Calculated properties

Sr2SnO4 (space group P42/ncm), C substituting for O (site 1 of 3), 1 in 16
functional: HSE06
calculated widest DOS gap near the Fermi level EF: 1.790 eV
calculated energy of the lowest unoccupied state relative to the highest occupied state: 1.790 eV
net spin magnetisation per cell: 2 μB
max. atomic spin moment ms: 1.224 μB
expt.: undoped Sr2SnO4 (Cmce): optical gap 4.6 eV (roughly, at an unstated temperature, by optical absorption)

CsCdBr3 (space group P63/mmc, hexagonal), Hg-for-Cd substitution, 1-in-12 replacement
functional: HSE06
calculated widest DOS gap near the Fermi level EF: 3.659 eV
calculated energy of the lowest unoccupied state relative to the highest occupied state: 3.659 eV
expt.: undoped CsCdBr3 (P63/mmc): optical gap 4.1 eV (experimental value quoted from earlier work)

TiPdPb (space group F-43m, cubic)
functional: OFR2
calculated widest DOS gap near the Fermi level EF: 0.418 eV
calculated energy of the lowest unoccupied state relative to the highest occupied state: 0.418 eV

ordered Cd0.5Zn0.5Se0.75Te0.25 (space group R3m, rhombohedral)
functional: HISS
calculated widest DOS gap near the Fermi level EF: 1.704 eV
calculated energy of the lowest unoccupied state relative to the highest occupied state: 1.704 eV

Ba2IrO4 (space group P4/mmm)
functional: HSE06
remark: not the ground state
calculated widest DOS gap near the Fermi level EF: 1.687 eV
calculated energy of the lowest unoccupied state relative to the highest occupied state: 1.687 eV
max. atomic spin moment ms: 1.425 μB
expt.: Ba2IrO4 (I4/mmm): band gap 0.11 eV (film, 295 K, optical absorption edge), ordered moment 0.34 μB (for Ir, muon spin rotation)

POF (space group P21, monoclinic)
functional: HSE06+D3(BJ)
calculated widest DOS gap near the Fermi level EF: 5.320 eV
calculated energy of the lowest unoccupied state relative to the highest occupied state: 5.320 eV

perovskite LaYO3
functional: HISS
calculated widest DOS gap near the Fermi level EF: 7.189 eV
calculated energy of the lowest unoccupied state relative to the highest occupied state: 7.189 eV

TlMo2O2Cl7 (space group P-1, triclinic), neutral Tl-on-Mo antisite (5-fold site), periodic cell with 24 atoms
functional: PBEsol
calculated widest DOS gap near the Fermi level EF: 0.436 eV
calculated energy of the lowest unoccupied state relative to the highest occupied state: 0.055 eV

laurionite-type HPbOI
functional: SCAN
calculated widest DOS gap near the Fermi level EF: 3.088 eV
calculated energy of the lowest unoccupied state relative to the highest occupied state: 3.088 eV

ordered Mg0.5Cd0.5S0.5Se0.5 (space group Pmc21, orthorhombic)
functional: HSE06
calculated widest DOS gap near the Fermi level EF: 2.821 eV
calculated energy of the lowest unoccupied state relative to the highest occupied state: 2.821 eV

Bi2AsS2 (space group C2/m, monoclinic)
functional: DD-r2SCANH
calculated widest DOS gap near the Fermi level EF: 0.812 eV
calculated energy of the lowest unoccupied state relative to the highest occupied state: 0.812 eV

Zn7S6Te (space group P1, triclinic)
functional: HSE06
calculated widest DOS gap near the Fermi level EF: 2.022 eV
calculated energy of the lowest unoccupied state relative to the highest occupied state: 2.022 eV

RbSr2O6I (space group R-3, rhombohedral)
functional: r2SCAN+D3(BJ)
calculated widest DOS gap near the Fermi level EF: 3.487 eV
calculated energy of the lowest unoccupied state relative to the highest occupied state: 3.487 eV

BaMoO4 (space group C2/c, monoclinic)
functional: HSE06
calculated widest DOS gap near the Fermi level EF: 5.552 eV
calculated energy of the lowest unoccupied state relative to the highest occupied state: 5.552 eV
expt.: BaMoO4 (scheelite, I41/a): optical gap 4.5 eV (powder, ball-milled 5 h at 500 rpm, crystallite size 24 nm, UV-Vis absorption)

CaB2N4H16 (space group C2/m, monoclinic)
functional: DSH
calculated widest DOS gap near the Fermi level EF: 9.419 eV
calculated energy of the lowest unoccupied state relative to the highest occupied state: 9.419 eV

Li2CrCl4 (space group C2/c, monoclinic), Cd-for-Li substitution (6-fold site), 1-in-8 replacement
functional: HSE06
remark: not the ground state
calculated widest DOS gap near the Fermi level EF: 1.917 eV
calculated energy of the lowest unoccupied state relative to the highest occupied state: 0.000 eV
net spin magnetisation per cell: 17 μB
max. atomic spin moment ms: 3.754 μB